Compound, Symmetry, System, Theory, Remark, Result, expt.
ScCl3, R-3, "under biaxial strain of +4.5% in the (0001) plane, other dimensions fixed", PET-OMat-S+D3(BJ) (machine-learned potential), -, "energy relative to the unstrained cell 18.20 meV/atom; mean in-plane stress, positive in tension 2.319 GPa", -
AsN, Cmc21, -, rev-vdW-DF2, -, calculated smallest direct gap 1.708 eV, -
LiGa, Fd-3m, -, DFT (LDA), -, lowest optical phonon at the zone centre (negative if imaginary) 188.1 cm⁻¹, -
Pb2CaTa3O9, P4/mmm, -, LAK, doubtful: it includes the strain energy of another functional's geometry, formation energy -2.57 eV per atom, -
BeAl2P2S, P-6m2, fixed BeSc2P2S cell, DFT (r2SCAN), doubtful, hole mass (harmonic mean over directions) 0.435 m_e, -
Ag2Ni3Sn2, C2/m, uniaxially strained by +0.75% along [010], PET-OMat-S (machine-learned potential), -, "energy relative to the unstrained cell 0.175 meV/atom; uniaxial stress, positive in tension 0.445 GPa", -
Zn4S3Te, P3m1, -, r²SCAN+D3(BJ), without LO-TO splitting, highest zone-center phonon frequency 346 cm⁻¹, -
BaSrZr2O6, P4/mmm, -, rigid-ion Morse (force field), -, energy relative to the I-42m structure -0.76 meV/atom, -
trigonal Se, P3221, uniaxially strained by +1% along [0001], optB88-vdW, -, calculated band gap 0.47 eV, "unstrained Se (hexagonal, P3121): band gap 1.74 eV (300 K, direct)"
CdSnSbBi, Pmm2, biaxially strained by -2% in the (100) plane, DFT (LDA), -, density of states within about 0.2 eV of the Fermi level 0.463 states/eV per atom; mean Fermi velocity 6.922 10⁵ m/s, -
Fe, I4/mmm, "under biaxial strain of -1.5% in the (001) plane, other dimensions fixed", DFT (PBEsol), -, "density of states within about 0.4 eV of the Fermi level 1.275 states/eV per atom; largest spin moment on one atom 1.185 μB; energy relative to the unstrained cell 10.04 meV/atom; mean in-plane stress, positive in tension -10.92 GPa", "unstrained Fe (γ (fcc)): ordered moment 0.7 μB (for Fe, precipitates in fcc copper, 1.5-4.6 K, neutron diffraction)"
PbSrTi2O6, P-6m2, -, LAK, -, formation energy -2.80 eV per atom, -
Zn2Cd2O3S, P4/mmm, -, DFT (PBEsol), -, formation energy -0.89 eV per atom, -
Mg2HfSnO6, P4/mmm, -, HSE06@PBE, -, calculated smallest direct gap 2.699 eV, -
Li2MnF6, P-3m1, biaxially strained by +2% in the (0001) plane, DFT (PBE), -, net magnetic moment 0.33 μB per atom, -
Ti3NiSi4, Pm, pressure: 7.5 GPa, DFT (PBEsol), -, lattice constant a 4.898 Å; lattice constant b 3.885 Å; lattice constant c 5.671 Å; density 4.992 g/cm³; mean distance to the nearest neighbour 2.408 Å, -
H2CdO2, P-3m1, biaxially strained by +0.5% in the (0001) plane, MACE-MPA-0+D3(BJ) (machine-learned potential), -, "energy relative to the unstrained cell 0.225 meV/atom; mean in-plane stress, positive in tension 0.711 GPa", -
ScTaBi2Cl2, P2/m, pressure: 4 GPa, DFT (LDA), -, density of states within about 0.2 eV of the Fermi level 0.520 states/eV per atom, -
LaLi2Al3, P6/mmm, -, DFT (PBEsol), -, density of states within about 0.2 eV of the Fermi level 0.394 states/eV per atom, -
PtNi2GeSi2, Pmm2, pressure: 4 GPa, DFT (r2SCAN), -, volume 12.8 Å³ per atom, -
ScInN2, R-3m, uniaxially strained by -1.5% along [0001], PET-MAD-S 1.6 (machine-learned potential), -, volume 11.8 Å³ per atom, -
Cd2HgS3, P3m1, biaxially strained by -1% in the (0001) plane, PET-OMAD-S (machine-learned potential), -, lowest optical phonon at the zone centre (negative if imaginary) 26.06 cm⁻¹, -
Hg2SSe, P3m1, biaxially strained by -0.75% in the (0001) plane, Stillinger-Weber (force field), -, volume 26.3 Å³ per atom, -
MoWAl2N4, P3m1, -, revPBE, -, density of states within about 0.4 eV of the Fermi level 0.587 states/eV per atom, -
Ge7Si5, Cm, +4.5% shear deformation between [001] and [010], MACE-MPA-0 (machine-learned potential), -, energy relative to the unstrained cell 6.191 meV/atom; shear stress 1.971 GPa, -
AuCu9In2, P3m1, -, AM05, -, density of states within about 0.4 eV of the Fermi level 0.335 states/eV per atom, -
pyrochlore Cd2Ta2O7, -, uniaxially strained by +2% along [110], MACE-MPA-0 (machine-learned potential), -, volume 13.4 Å³ per atom, unstrained Cd2Ta2O7 (Fd-3m): volume 12.71 Å³/atom (diffraction)
Ru4GeSi3, R3, -, PET-OMat-S (machine-learned potential), -, volume 13.6 Å³ per atom, -
L11 NiCu, R-3m, -, DFT (PBEsol), doubtful, density of states within about 0.2 eV of the Fermi level 0.860 states/eV per atom, -
ZB InAs, -, -, PET-OMat-S (machine-learned potential), -, shear modulus (Hill average) 26.13 GPa; Young's modulus (Hill average) 66.56 GPa; elastic constant C11 72.17 GPa; elastic constant C12 37.38 GPa; elastic constant C44 34.33 GPa; Poisson's ratio (Hill average) 0.274, "shear modulus 28 GPa, Young's modulus 76 GPa (polycrystal), C11 83.3 GPa, C12 45.4 GPa (single crystal, 293 K, ultrasonic), C44 39.6 GPa (single crystal, 300 K), Poisson's ratio 0.28 (polycrystal)"
SnGe2N4, R3m, -, DFT (PBE), -, mean electron effective mass 0.15 electron masses, -
Sc3AlN4, Pmmm, biaxially strained by +0.75% in the (100) plane, DFT (PBEsol), doubtful: two programs disagree under PBEsol, lowest optical phonon at the zone centre (negative if imaginary) 57.80 cm⁻¹, -